Calculated properties

CaPdO3 in Cmcm by DFT-r2SCAN -> share of the positive part of the expansion at 300 K that modes with a negative Grüneisen parameter cancel, by r2SCAN 0.00 %, mean linear thermal expansion at 300 K in the full quasi-harmonic approximation by r2SCAN 8.5 10⁻⁶/K
MnVF₄ (manganese vanadium fluoride) in P2/m by r2SCAN+U -> calculated band gap 1.99 eV
Hf₃Be₄C₅ (hafnium beryllium carbide) in R-3m by DFT-r2SCAN -> bulk modulus 218 GPa
PaSn4 in I4/m, (110) surface by DFT-PBEsol -> work function 4.32 eV
Pd₆Ga₂O₉ (palladium gallium oxide) in Cm by a learned potential, on a structure that the potential relaxed and DFT didn't -> volume by a learned potential, on a structure that it relaxed and DFT didn't 11.64 Å³ per atom, formation energy by a learned potential, on a structure that it relaxed and DFT didn't -1.024 eV per atom, energy above rivals by a learned potential, on a structure that it relaxed and DFT didn't 62 meV per atom
Mg₂AsN₃ in Cmc2₁ by DFT-r2SCAN -> formation energy -0.66 eV per atom
BaTaNbO₆ (barium tantalum niobium oxide) in P6₃ by r2SCANh -> electronic permittivity 3.68, lowest optical vibration at Γ 47 cm⁻¹, highest vibration at Γ, with the longitudinal shift 795 cm⁻¹
GaSbO₄ (gallium antimonate) in Cmmm by DFT-HSE06 -> calculated band gap 2.99 eV
Be₄TeS₃ in I-42m, (102) slab by r2SCAN+rVV10 -> ionization energy 6.29 eV
beta′-molybdic oxide by DFT-HSE06 -> lattice thermal conductivity along a at 300 K by the Boltzmann equation in HSE06 7.51 W/(m K), lattice thermal conductivity along b at 300 K by the Boltzmann equation in HSE06 3.08 W/(m K), lattice thermal conductivity along c at 300 K by the Boltzmann equation in HSE06 3.64 W/(m K), free path beyond which half of the heat is carried at 300 K by the Boltzmann equation in HSE06 4.1 nm, mean lattice thermal conductivity with one isotope of each element at 300 K by the Boltzmann equation in HSE06 4.80 W/(m K), share of the heat-carrying phonons' scattering that is by four-phonon collisions at 300 K by the Boltzmann equation in HSE06 15.0 %
Fe₂Al₂SiTe₂ in P-3m1 by DFT-r2SCAN -> magnetic moment 0.00 μB per atom
Te8S in C2 by DFT-r2SCAN -> formation energy 0.02 eV per atom
PtSn₃O₈ (platinum tin oxide) in Cmmm by DFT-HSE06 -> magnetic moment 0.00 μB per atom
Te₇S in P3₂21, temperature: 600, bands: hse06, carriers: electrons, doping: 19 by strained cells' stresses (r2SCAN+rVV10) -> longitudinal modulus, as AMSET was given it 38 GPa
CeHfO4 in C2/c by DFT-r2SCAN -> magnetic moment 0.00 μB per atom
GaN (gallium mononitride) in P4₂/mnm by DFT-HSE06 -> formation energy -0.51 eV per atom; vs expt.: GaN (P63mc): formation enthalpy -160 kJ/mol
BaAgCuSiTe₄ in P3₁ by DFT-r2SCAN -> volume 31.9 Å³ per atom
Mo-Re compound Mo₃Re in Pm-3n by DFT-r2SCAN -> calculated band gap 0.00 eV; vs expt.: band gap 0 eV (A15, a metal, no gap)
CaPt₃O₆ (calcium platinum oxide) in C2/m by DFT-r2SCAN -> lattice thermal conductivity in its best direction at 300 K by the Boltzmann equation in r2SCAN 26.75 W/(m K), ratio of the lattice thermal conductivity to the linear expansion at 300 K in r2SCAN 2.86 MW/m
C15 GdCo₂, (100) slab by DFT-r2SCAN -> surface energy 1.49 J/m²
Ag₂AuSn₅P₆ (silver gold tin phosphide) in Cm by DFT-r2SCAN -> calculated band gap 0.74 eV
Zn₄B₆O₁₃ in I-43m by DFT-PBEsol -> bulk modulus 194 GPa; vs expt.: bulk modulus 196 GPa (from ultrasonic elastic constants)
ZrN (zirconium(III) nitride) in P6₃/mmc by DFT-PBEsol -> volume 11.8 Å³ per atom; vs expt.: ZrN (Fm-3m): volume 11.99 Å³/atom (diffraction)
tetragonal dimolybdenum nitride by DFT-r2SCAN -> root-mean-square Fermi velocity 4.37 10⁵ m/s